DFT results

Calculations on Ti6RuBi2 in P-62m with r2SCAN yield a cell volume per atom of 18.7 A^3/atom.
Calculations on Na2TaNbO6 in P21/c with r2SCAN yield a cell volume per atom of 11.7 A^3/atom.
Calculations on Ba$_{6}$AgInN$_{2}$ in Cm with r2SCAN yield a cell volume per atom of 35.7 A^3/atom.
With r2SCAN+rVV10, we obtain for SBr3Cl in Pc a cell volume per atom of 30.2 A^3/atom.
With r2SCAN, we obtain for MgZnGe in P4/nmm a cell volume per atom of 17.9 A^3/atom.
With r2SCAN+rVV10, we obtain for CsCu$_{2}$O(OH) in Cm a cell volume per atom of 18.2 A^3/atom.
With r2SCAN, we obtain for BaNbO$_{3}$ in P6$_{3}$/mmc a cell volume per atom of 14.6 A^3/atom. Measurements on BaNbO3 (Pm-3m) find a volume of 13.18 Å³/atom (diffraction).
Calculations on RbAg$_{2}$HS$_{2}$ in I4mm with r2SCAN yield a cell volume per atom of 21.3 A^3/atom.